| formula | symmetry | case | expt. | theory | calculated band gap [eV] |
|---|---|---|---|---|---|
| ordered Sc₀.₈Al₀.₁In₀.₁N | P2/m | - | - | revPBE | 0.39 |
| θ-Al2O3 | C2/m | - | band gap = 7.4 eV (θ) | GGA-PBE | 4.46 |
| Ge1 Se3 Sn2 Te3 | - | isolated sheet | - | HSE06+D3(BJ) | 0.00 |
| 3R-MoS₂ | R3m | isolated sheet, 5 ML | - | LDA | 0.71 |
| Al3 N2 P1 (100) surface | Imm2 | 10.0 Å thick film | - | GGA-PBE | 1.72 |
| nickeline (NiAs) | P63/mmc | (11-20) surface, 5.4 Å film | bulk NiAs (niccolite, P63/mmc): band gap = 0 eV (metallic, no gap) | LDA | 0.00 |
| wurtzite ZnS (101̄0) surface | - | 6.6 Å thick film | bulk ZnS (2H, P63mc): band gap = 3.91 eV (2 K, gap at Gamma) | HSE06@PBE | 3.58 |
| hexagonal Pd₂Si (101̄0) surface | - | 11.2 Å thick film | bulk Pd2Si (P-62m): band gap = 0 eV (a metal, no gap) | revPBE | 0.00 |
| zinc-blende GeC | F-43m | - | - | GW (G0W0@PBE) | 2.25 |
| Ga1 In1 O3 | R3c | - | Ga1 In1 O3 (β-Ga2O3 type, C2/m): band gap = 3.3 eV (approximate) | HSE | 3.40 |
| wurtzite GaP (101̄0) surface | P6₃mc | 6.7 Å thick film | GaP (wurtzite, P63mc): band gap = 2.13 eV (nanostructure, 4 K) | HSE06@PBE | 2.30 |
| Hf1 Mo1 O5 | Pmn2₁ | - | - | PBE0@PBE | 3.17 |
| Al2 C1 O1 (112̄0) surface | P6̄m2 | 10.4 Å thick film | - | HSE06@PBE | 3.32 |
| Hf1 O4 Sn1 | Pmmm | - | - | r²SCAN+rVV10 | 2.71 |
| HfTa3WC5 | Imm2 | - | - | RPBE | 0.00 |
| Li2AgIn | F-43m | (110) surface, 9.2 Å film | - | GGA-PBEsol | 0.00 |